Computed values

DFT-r2SCAN run on AgCa4GeN2 (No. 38) finished: theoretical density = 3.766 g/cc, average nearest-neighbor distance = 2.461 Å, lattice constant a = 4.843 Å, b lattice parameter = 3.536 Å, unit-cell edge length c = 18.99 Å, mean distance d_avg of the 2 nearest atoms from the Ge site = 2.639 Å
DFT-r2SCAN run on Ni3Sb4 (No. 12), at 5 gigapascals finished: lattice constant a = 12.11 Å, b lattice parameter = 3.972 Å, unit-cell edge length c = 5.369 Å, theoretical density = 8.824 g/cc, average nearest-neighbor distance = 2.557 Å, minimum distance from Sb to its nearest neighbors = 2.517 Å
SOGGA run on Ca4MgTe5 (R-3m) (remark: doubtful: it includes the strain energy of another functional's geometry) finished: heat of formation = -1.4 eV atom⁻¹
DFT-HSE06 run on MgAl2Nb6C3 (Cc) (remark: doubtful: it includes the strain energy of another functional's geometry) finished: energy relative to the Cm ordering with 67% unlike pairs = 0.055 meV per atom
GW (G₀W₀@HSE06) run on Ag2CO3 (P21/m), +2% uniaxial strain along [001], other dimensions held finished: calculated smallest direct gap = 3.633 eV
AM05 run on Nb3Ru5Ti2 (No. 123), applied [001]–[110] shear of +3% finished: calculated E_gap = 0.0 eV
r2SCAN+rVV10 run on Pd2YZn3 (No. 191) finished: heat of formation = -0.7 eV atom⁻¹
DFT-PBEsol run on Zn2Si2PSb2As (C2) finished: V/N = 23 Å3/atom
PET-OMAD-S (machine-learned potential) run on Li2MgS4Sn (No. 111) finished: V/N = 22 Å3/atom
mBEEF run on LiPd2Sb (No. 225), lattice parameters set to YPd2Sb values finished: calculated E_gap = 0.0 eV
r2SCAN+D3(BJ) run on BGaN2 (No. 187), at 1 gigapascals finished: V/N = 12 Å3/atom
DFT-r2SCAN run on Rb2NaAuH6 (I4/mmm) finished: bulk modulus K = 14 GPa
HSE12 run on Sr2CuF8 (C2/m) finished: net spin moment = 0.1 μB per atom
r2SCAN+D3(BJ) run on ordered In0.125Ga0.875Te0.25Se0.75 (No. 156) finished: calculated E_gap = 0.4 eV
TASK run on C2N2O6S2 (C2/c), at 6 GPa (remark: doubtful) finished: directional harmonic mean hole mass ⟨1/m_h*⟩⁻¹ = 4.425 m_e
DFT-PBEsol run on BCo6PbSn (No. 131) finished: V/N = 12 Å3/atom
MS2 run on FeV2 (No. 164) (remark: doubtful: it includes the strain energy of another functional's geometry) finished: heat of formation = -0.2 eV atom⁻¹
DFT-PBEsol run on AgHfMn (No. 107) finished: DOS near E_F (about ±0.2 eV) = 0.840 states/eV per atom, mean Fermi speed = 3.068 10⁵ m/s, spin polarisation near the Fermi level = -55.68 %, stiffness matrix element C11 = 135.2 GPa, stiffness matrix element C12 = 137.4 GPa, stiffness matrix element C13 = 106.1 GPa
HSE06+D3 run on Bi2S2ICl (P3m1) finished: theoretical density = 5.734 g/cc, average nearest-neighbor distance = 2.834 Å, lattice constant a = 4.086 Å, unit-cell edge length c = 25.82 Å, mean distance d_avg of the 3 nearest atoms from the S site = 2.721 Å
DFT-PBEsol run on ordered Mo0.5W0.5O3 (No. 99), uniaxial [110] strain of -2.4%, laterally clamped (remark: doubtful) finished: electron effective mass = 0.32 m_e
DFT-PBEsol run on YSiGe (P63/mmc) (remark: doubtful) finished: DOS near E_F (about ±0.2 eV) = 0.499 states/eV per atom
DFT-r2SCAN run on Hg4PbSeTe4 (No. 44) finished: V/N = 36 Å3/atom
DFT-r2SCAN run on cobalt metal (No. 223) finished: net spin moment = 1.9 μB per atom; vs experimental value: Co (P63/mmc): saturation moment per atom 1.72 μB (single crystal, Magnetization curves down to 2.4 K)
MACE-MPA-0 (machine-learned potential) run on Hf3ZrC2Te2 (P3m1) finished: heat of formation = -0.9 eV atom⁻¹